{"formula": "GaSc₄YN₆", "sg": "Cmmm", "xc": "r2SCAN meta-GGA", "calculated VBM–CBM gap [eV]": 0.61}
{"formula": "Ge2SiN4", "sg": "P21/m", "case": "+2.4% biaxial strain in the (001) plane, other dimensions held", "xc": "HSE06@PBE", "calculated VBM–CBM gap [eV]": 4.04}
{"formula": "CuPt-ordered In₀.₅Al₀.₅P", "sg": "R3m", "xc": "PBE+D3", "calculated VBM–CBM gap [eV]": 1.38, "experiment": "In0.5Al0.5P (alloy, F-43m): smallest direct gap 2.61 eV (film, 6e+17 carriers per cm³, p-type cladding layer in laser structure, photoreflectance)"}
{"formula": "ZnCdSSe", "sg": "P3m1", "case": "biaxially strained by -3% in the (0001) plane, cell otherwise fixed", "xc": "HSE06@PBE", "calculated VBM–CBM gap [eV]": 1.31, "experiment": "Cd0.5Zn0.5S0.5Se0.5 (wurtzite, P63mc): band gap 2.43 eV (film, 300 K, optical transmission)"}
{"formula": "Mn₂PBr", "sg": "R3m", "case": "pressurized to 6 GPa", "xc": "r2SCAN meta-GGA", "calculated VBM–CBM gap [eV]": 0.00}
{"formula": "NbBiLi₂O₆", "sg": "R-3", "case": "(0001)-plane biaxial strain: -0.5%", "xc": "r2SCAN meta-GGA", "calculated VBM–CBM gap [eV]": 1.57}
{"formula": "Cu₂MgS₂", "sg": "P-4m2", "xc": "GGA-PBEsol", "calculated VBM–CBM gap [eV]": 0.00}
{"formula": "ordered GaSe₀.₇₅S₀.₂₅", "sg": "Pm", "xc": "PBE0@PBE", "calculated VBM–CBM gap [eV]": 2.42}
{"formula": "spinel Sn3N4", "sg": "Fd-3m", "xc": "HSE06 hybrid DFT", "calculated VBM–CBM gap [eV]": 1.58, "experiment": "band gap 1.55 eV (γ, spinel)"}
{"formula": "rock salt CsI", "xc": "HSE06 hybrid DFT", "calculated VBM–CBM gap [eV]": 5.02, "experiment": "CsI (Pm-3m): band gap 6.4 eV"}
{"formula": "Ga2AlAsSb2", "sg": "Imm2", "case": "-3% biaxial strain in the (001) plane", "xc": "PBE0@PBE", "calculated VBM–CBM gap [eV]": 1.57}
{"formula": "spinel Ga₂MgO₄", "sg": "Fd-3m", "case": "(001)-plane biaxial strain: +1%", "xc": "HSE06@PBE", "calculated VBM–CBM gap [eV]": 4.61}
{"formula": "Chevrel-phase LiMo6Se8", "sg": "R-3", "case": "+3% uniaxial strain along [1-100]", "xc": "GFN1-xTB (tight binding)", "calculated VBM–CBM gap [eV]": 0.00, "experiment": "unstrained LiMo6Se8 (R-3): band gap 0 eV (a metal, no gap)"}
{"formula": "CdHgSeTe", "sg": "P3m1", "case": "+4.5% shear strain between [0001] and [11-20]", "xc": "r2SCAN meta-GGA", "calculated VBM–CBM gap [eV]": 0.00}
{"formula": "TaZrYLu", "sg": "Pmm2", "case": "pressurized to 2 GPa", "xc": "GGA-PBEsol", "calculated VBM–CBM gap [eV]": 0.00}
{"formula": "ZrN", "sg": "P63/mmc", "case": "-3% uniaxial strain along [1-100]", "xc": "RPBE", "calculated VBM–CBM gap [eV]": 0.00, "experiment": "unstrained ZrN (NaCl type, Fm-3m): band gap 0 eV (a metal, no gap)"}